DFT results

GGA-PBEsol run on Rh2Ni2AsP [P4mm] finished: V/N = 12 Å^3/atom
GGA-PBEsol run on SrMg2As2 [P-3m1] finished: V/N = 25 Å^3/atom
PET-OMat-S (machine-learned potential) run on Ti3Ir2Pd [P4/mmm] finished: V/N = 15 Å^3/atom
PET-OMAD-S (machine-learned potential) run on Ba4Ir2AlGa [Pm] finished: V/N = 37 Å^3/atom
r2SCAN+D3(BJ) run on TaTe4Cl [C2/c] finished: V/N = 29 Å^3/atom
GGA-PBEsol run on La2CoIn [Cmcm] finished: V/N = 26 Å^3/atom
r²SCAN run on Sr2ScBiO6 [R-3] finished: V/N = 14 Å^3/atom
PET-MAD-S 1.6 (machine-learned potential) run on MgAg2SiS4 [Fmm2] finished: V/N = 22 Å^3/atom
r²SCAN run on Sr2CuS2O [Immm] finished: V/N = 20 Å^3/atom
GGA-PBEsol run on silver aluminium sulfide [Pna2_1] finished: V/N = 21 Å^3/atom [lab value: AgAlS2 (P3m1): volume 18.14 Å³/atom (diffraction)]
MACE-MPA-0 (machine-learned potential) run on BaCoSi [P4/nmm] finished: V/N = 27 Å^3/atom
GGA-PBEsol run on Hf2MoC2N [Imm2] finished: V/N = 11 Å^3/atom
r²SCAN run on InAl2BP4 [Amm2] finished: V/N = 19 Å^3/atom
HSE run on Cd2In2O5 [R3m] finished: V/N = 15 Å^3/atom
PET-OMat-S (machine-learned potential) run on Fe2Ni3Pt4 [Fmm2] finished: V/N = 13 Å^3/atom
EAM (force field) run on Co5NiCu [R3m] finished: V/N = 11 Å^3/atom
r²SCAN run on scheelite-type europium(II) molybdate finished: V/N = 14 Å^3/atom
PET-OMAD-S (machine-learned potential) run on GaAlSbAs [Cm] finished: V/N = 26 Å^3/atom
MACE-MPA-0 (machine-learned potential) run on Zn3HgS2Se2 [C2] finished: V/N = 23 Å^3/atom
HSE run on Sr4BiBr5 [C2/m] finished: V/N = 40 Å^3/atom
PET-OMat-S (machine-learned potential) run on Ge2Si [C2] finished: V/N = 21 Å^3/atom
r²SCAN run on CuFeCoSnGe [Pmma] (remark: doubtful) finished: V/N = 14 Å^3/atom
PET-OMat-S (machine-learned potential) run on Cs2ZnSnTe3Se [Cm] finished: V/N = 39 Å^3/atom
MS2 run on WMo3 [Fm-3m] finished: V/N = 16 Å^3/atom
r2SCAN+D3(BJ)-ATM run on orthorhombic perovskite SrNbO3 finished: V/N = 13 Å^3/atom [lab value: volume 13.07 Å³/atom (diffraction)]
rev-vdW-DF2 run on GeSb2Se4 [R3m] finished: V/N = 26 Å^3/atom
HSE run on CrBO4 [I-4] finished: V/N = 13 Å^3/atom
GGA-PBEsol run on YZr2Zn [P4mm] finished: V/N = 22 Å^3/atom
HSE run on InTiO2 [C2/m] finished: V/N = 14 Å^3/atom
r²SCAN run on InSnSb [P3m1] finished: V/N = 30 Å^3/atom
MEAM (force field) run on Co4Pd3 [Immm] (remark: doubtful: it relaxed to a cell whose proportions differ from the given one's by over 8%) finished: V/N = 13 Å^3/atom
HSE run on ZnHfO3 [R-3] finished: V/N = 12 Å^3/atom